First-principles data

Ga6TeSe2S3 (space group P3m1)
functional: r2SCAN+D3(BJ)
volume: 23.9 Å³ per atom

orthorhombic SnCuPd₂ (space group Pmmm)
functional: DFT (PBEsol)
volume: 15.1 Å³ per atom

Sr3CuPtO6 (space group C2/c)
functional: PET-OMat-S (machine-learned potential)
volume: 14.3 Å³ per atom
measured: volume 13.80 Å³/atom (293 K, diffraction)

hexagonal Zr₂SiC (space group P6₃/mmc)
functional: PET-OMAD-S (machine-learned potential)
volume: 15.8 Å³ per atom

cubic magnesium orthogermanate (space group Fd3̄m), under 5 GPa pressure
functional: DFT (PBEsol)
volume: 9.8 Å³ per atom
measured: Mg2GeO4 (Fd-3m) at ambient pressure: volume 10.01 Å³/atom (diffraction)

tetragonal Pt₄Mo (space group I4/mmm)
functional: r2SCAN meta-GGA
volume: 15.2 Å³ per atom

tetragonal BST50 (space group P4mm), +1.6% equibiaxial strain in (001)
functional: DFT (PBEsol)
volume: 12.4 Å³ per atom

Lu4Sn3PbO14 (space group R-3m)
functional: r2SCAN meta-GGA
volume: 12.7 Å³ per atom

cubic PtRhScLi (space group F4̄3m)
functional: LAK
volume: 15.6 Å³ per atom

Cd4SSe2Te (space group I-42m)
functional: DFT-LDA
volume: 27.8 Å³ per atom

tetragonal Mg₅La₂Si₃ (space group P4mm)
functional: WC
volume: 22.3 Å³ per atom

NbGe (space group Immm)
functional: PET-MAD-S 1.6 (machine-learned potential)
volume: 17.5 Å³ per atom